formula  symmetry  case  lab value  functional  remark  volume [Å^3/atom]
HfGeSi4N8  Pm  +1.5% uniaxial strain along [010]  -  PBEsol  -  11.9
Hf₂CoPtSi₄  No. 6  biaxially strained by +4.5% in the (001) plane  -  LDA  -  15.7
double perovskite Ba₂CaIrO₆  -  +0.8% axial strain in the [001] direction  unstrained Ba2CaIrO6 (Fm-3m): volume = 14.63 Å³/atom (298 K, diffraction)  PET-OMat-S (machine-learned potential)  not the ground state  15.2
ordered Si₀.₅Ge₀.₅  No. 44  -  -  r2SCAN  -  22.6
AuCu3-type YIn3  Pm-3m  -  volume = 24.33 Å³/atom (diffraction)  PBEsol  -  23.8
Ag₂Cu₃NiSn₂  No. 6  +2% axial strain in the [001] direction  -  MACE-MPA-0 (machine-learned potential)  -  15.9
SnZnSSe  P4/mmm  -  -  PET-OMat-S (machine-learned potential)  -  22.2
Hf₂Zr₂C₃N  No. 166  -  -  PBE  -  12.6